DFT-r2SCAN predicts that yttrium monoaluminate (R32) has a calculated smallest direct gap of 4.947 eV.
PBEsol0 gives Cu2AlGaO4 (P-3m1) a calculated smallest direct gap of 4.378 eV.
HSEsol gives a sheet of HfS2 a calculated smallest direct gap of 2.930 eV.
As measured, Al2O3 (α, R-3c) has a band gap of 8.8 eV (300 K). DFT (LDA) gives aluminum(III) oxide (R-3) a calculated smallest direct gap of 6.132 eV.
When unstrained MgSc2S4 (Fd-3m) is measured, the band gap is 3.0 eV (powder, 300 K, optical). DFT-PBEsol predicts that spinel magnesium scandium sulfide ((001) plane strained biaxially by -3%) has a calculated smallest direct gap of 1.345 eV.
GLLB-SC gives PbGe3Se4 (Pm) ((001) plane strained biaxially by +1.5%) a calculated smallest direct gap of 1.686 eV.
Experiment gives InS (Pnnm) a smallest direct gap of 2.58 eV (orthorhombic, single crystal, 10 K, optical absorption). HSE06@PBE predicts that orthorhombic indium(II) sulfide (Pnnm) (initialized in the P21/c phase) has a calculated smallest direct gap of 2.262 eV.
DFT-PBE gives Zr2N2O (P21/m) (started as P-1) a calculated smallest direct gap of 1.577 eV.